Calculated properties

Q: What does PBE give for the Ga_Ge defect in GeSi4C5 in I-4m2, #119 (1 in 5) (remark: doubtful)?
A: The net spin magnetic moment per cell is 0.418 μB and the largest on-site spin moment is 0.016 μB.

Task: estimate the HSE06 result for the Bi_Pt defect (next to 6 Se) in PtSSe in P3m1, #156 (1 in 8) (remark: doubtful: the step to a band edge, which was taken from another method's bands, may not hold here).
Answer: computed E_LUMO − E_HOMO 0.000 eV

Task: estimate the HSE06@PBE result for the Te_S defect (next to 3 W) in WMoS2Se2 in P3m1, #156 (1 in 8).
Answer: computed largest eigenvalue gap in the neighborhood of the Fermi level 1.164 eV and computed E_LUMO − E_HOMO 1.164 eV
In experiments on WMoS2Se2 (alloy, P63/mmc), the optical gap is 1.74 eV (nanostructure, UV-Vis absorbance).

Q: What does PET-OMat-S (machine-learned potential) give for lacunar spinel GaTa4Se8?
A: The atomic volume is 22.3 Å³/atom.
Experimentally, it has a volume of 21.37 Å³/atom (293 K, diffraction).

Q: What does LDA give for the α-PbO2-type GeO2(100) surface (6.5 Å film)?
A: The computed band-gap energy is 1.81 eV.
As measured, bulk GeO2 (amorphous) has an optical gap of 5.63 eV.

Q: What does PET-OMAD-S+D3(BJ) (machine-learned potential) give for the wurtzite ZnS(11-20) surface in P63mc, #186 (7.6 Å film)?
A: The surface formation energy is 0.74 J/m2.

Q: What does AM05 give for Tl substituting for Cd in Y2CdS4 in I41/amd (1 in 4) (remark: doubtful: it includes the strain energy of another functional's geometry)?
A: The substitutional energy is 1.02 eV.

Q: What does r²SCAN give for the Ga2NP(11-20) surface in P3m1, #156 (7.0 Å film)?
A: The EA is 4.08 eV.

Task: estimate the PBEsol result for the W2Co2CSe(100) surface in Pmn21, #31 (7.6 Å film).
Answer: computed band-gap energy 0.00 eV

Q: What does LDA give for Sb4S3Te3 in Cm, #8 (remark: doubtful: it includes the strain energy of another functional's geometry)?
A: The E_form is 0.01 eV atom⁻¹.

Q: What does PBE give for InGaAl2P4 in Pm, #6?
A: The atomic volume is 22.2 Å³/atom.

Task: estimate the r²SCAN result for the SC16 AlAs(001) surface (10.4 Å film).
Answer: EA 4.06 eV
As measured, AlAs (zincblende, F-43m) has an electron affinity of 3.5 eV (298 K).